Simulation summary

Q: What does PET-OMat-S (machine-learned potential) give for the (101) facet of Sc5Ru4Rh (space group P4/mmm, No. 123) (9.3-Å-thick slab)?
A: The surface energy is 2.0 J/m2.

Task: estimate the DFT-PBEsol result for RbMgSbBr6 (space group P312, No. 149) (remark: doubtful).
Answer: mean electron mass 0.93 m_e

Q: What does BEEF-vdW give for a neutral Al vacancy (4-fold site) in ZnAl5S8 (space group I-4m2) (28-atom cell)?
A: The density of states within about 0.4 eV of the Fermi level is 0.234 states/eV per atom.

Q: What does DFT-HSE06 give for P substituting for As (next to 1 Ga and 3 In) in In5GaN4As2 (space group P1) (1 in 4)?
A: The density of states within about 0.4 eV of the Fermi level is 0.038 states/eV per atom.

Q: What does DFT-r2SCAN give for LaAuS2 (space group Pmma, No. 51)?
A: The lattice constant a is 5.950 Å, the lattice constant b is 5.862 Å and the lattice constant c is 5.841 Å.

Task: estimate the DD-PBE0 result for a neutral Pb vacancy in Rb2PbTe2 (space group Ibam) (30-atom cell).
Answer: computed widest gap near the Fermi level 1.441 eV, computed gap between filled and empty levels 0.817 eV, net spin moment of the cell 2 μB and largest spin moment on one atom 0.161 μB

Task: estimate the DFT-PBEsol result for Hf2ZrTaFe8 (space group P3m1, No. 156).
Answer: density of states within about 0.4 eV of the Fermi level 1.109 states/eV per atom, spin polarisation near the Fermi level -11.34 % and largest spin moment on one atom 1.578 μB

Task: estimate the optPBE-vdW result for a neutral In-on-La antisite defect (10-fold site) in La3In4Ge (space group I4/mcm, No. 140) (32-atom simulation cell, with respect to the elemental phases) (remark: doubtful: it includes the strain energy of another functional's geometry).
Answer: defect formation energy 2.5 eV

Task: estimate the r2SCAN+SOC result for the (11-20) facet of SrPtSb (space group P-6m2, No. 187) (6.8-Å-thick slab).
Answer: density of states within about 0.2 eV of the Fermi level 0.773 states/eV per atom

Task: estimate the PET-OMat-S (machine-learned potential) result for a neutral Te-on-Be antisite defect in Mg2BeCd3Te6 (space group P3m1, No. 156) (48-atom simulation cell, with respect to the elemental phases).
Answer: defect formation energy 1.0 eV

Q: What does DFT-r2SCAN give for the (10-10) facet of Ca4Pt3Ag (space group R-3m, No. 166) (5.7-Å-thick slab) (remark: doubtful: the cells may differ in a second way, such as a distortion that only some of them made, so their differences needn't come from the stated change)?
A: The work function is 2.9 eV.

Task: estimate the r2SCAN+D3(BJ) result for Y2ScH3I6 (space group Cm, No. 8).
Answer: hole mass (harmonic mean over directions) 1.333 m_e, shear modulus (Hill average) 16.03 GPa, Young's modulus (Hill average) 40.05 GPa, energy of mixing from ScHI2 and YHI2 in the R3m structure 7.441 meV/atom and Poisson's ratio (Hill average) 0.249

Q: What does r2SCAN+rVV10 give for the (001) facet of NiAuSn2 (space group Pmmn, No. 59) (9.0-Å-thick slab)?
A: The density of states within about 0.2 eV of the Fermi level is 0.569 states/eV per atom.

Q: What does DFT (LDA) give for the (110) facet of InAl5 (space group P4/mmm, No. 123) (6.3-Å-thick slab)?
A: The work function is 4.6 eV.

Task: estimate the DFT-PBEsol result for the (110) facet of V2MoRu3 (space group P4/mmm, No. 123) (8.2-Å-thick slab).
Answer: computed band gap 0.0 eV

Q: What does DFT-HSE06 give for the (10-10) facet of Ca2Cu3Zn (space group P63/mmc, No. 194) (4.6-Å-thick slab)?
A: The computed band gap is 0.0 eV.

Task: estimate the HSE03 result for Ca2MgAl3 (space group R-3m, No. 166).
Answer: density of states within about 0.4 eV of the Fermi level 0.479 states/eV per atom

Q: What does r2SCAN+D3(BJ) give for a two-dimensional crystal of RhTeBr (space group P3m1, No. 156) (1L nanosheet)?
A: The energy of formation is -0.5 eV/atom.

Q: What does DFT-r2SCAN give for the (101) facet of LaPd4Sn2 (space group I4/mcm, No. 140) (5.8-Å-thick slab)?
A: The computed band gap is 0.0 eV.

Q: What does HISS give for the (100) facet of Si3Ge2Sn (space group I-4m2, No. 119) (4.0 Å slab, dangling bonds saturated with H)?
A: The computed band gap is 2.4 eV.

Task: estimate the DFT-PBEsol result for a neutral Mn-on-Fe antisite defect (site 4 of 4) in MnFe9Co2 (space group P4/mmm, No. 123) (calculated in a cell of 24 atoms).
Answer: density of states within about 0.4 eV of the Fermi level 0.988 states/eV per atom, spin polarisation near the Fermi level 18.95 %, net spin moment of the cell 47.84 μB and largest spin moment on one atom 2.540 μB

Q: What does PET-OMAD-S (machine-learned potential) give for MgCu5 (space group C2/m, No. 12)?
A: The energy of formation is 0.0 eV/atom.

Task: estimate the DFT-r2SCAN result for a substitutional Zn impurity at the Al site in Sc2AlN (space group P63/mmc, No. 194) (1 out of 8).
Answer: substitution energy 0.6 eV

Task: estimate the DFT-r2SCAN result for a substitutional Mo impurity at the Si site in tribarium silicate (Ba3SiO5) (space group I4/mcm, No. 140) (1 out of 4) (remark: doubtful: differences from other cells or methods may come from unequal k-meshes, smearings or other settings).
Answer: largest spin moment on one atom 0.964 μB

Task: estimate the N12 result for HgZn5S4Se2 (space group P3m1).
Answer: computed widest gap near the Fermi level 1.012 eV and computed gap between filled and empty levels 1.012 eV

Task: estimate the DFT-HSE06 result for monoclinic LaTaO4 (space group P21/c) (remark: doubtful: it includes the strain energy of another functional's geometry).
Answer: energy of formation -3.4 eV/atom

Task: estimate the HISS result for a substitutional Nb impurity at the Zn site in chalcopyrite zinc silicon diarsenide (10% Nb substitution) (remark: doubtful).
Answer: computed widest gap near the Fermi level 0.796 eV
In the lab, undoped ZnSiAs2 (I-42d) shows a band gap of 1.7 eV.

Task: estimate the TASK result for a substitutional Ge impurity at the Sb site (site 2 of 2) in ordered AlP0.5Sb0.5 (space group R3m, No. 160) (1 out of 8) (remark: doubtful: the moment doesn't fit the electron count, so bands are partly filled on this k-mesh).
Answer: net spin moment of the cell 0.573 μB and largest spin moment on one atom 0.083 μB

Q: What does DFT-HSE06 give for the neutral Pt vacancy (site 2 of 3) in Pt2AgSe4 (space group P2/m, No. 10) (28-atom simulation cell, with respect to the elemental phases) (remark: doubtful: it includes the strain energy of another functional's geometry)?
A: The defect formation energy is 2.9 eV.

Q: What does DFT-PBEsol give for a film with its surfaces parallel to the (111) planes of Pd6Zn2B (≈9-Å-thick layer with the outermost Pd substituted by Rh, indices in the ordered crystal's lattice basis)?
A: The density of states within about 0.2 eV of the Fermi level is 1.014 states/eV per atom.

Q: What does DFT-PBEsol give for a substitutional Zn impurity at the Al site (site 2 of 5) in In2Al5As7 (space group Cm, No. 8) (1 out of 15)?
A: The computed widest gap near the Fermi level is 1.072 eV and the computed gap between filled and empty levels is 0.000 eV.

Q: What does DFT-r2SCAN give for a film with its surfaces parallel to the (101) planes of LaRu2Sb2 (≈8-Å-thick layer with the outermost Sb substituted by Bi, indices in the ordered crystal's lattice basis)?
A: The work function is 4.4 eV.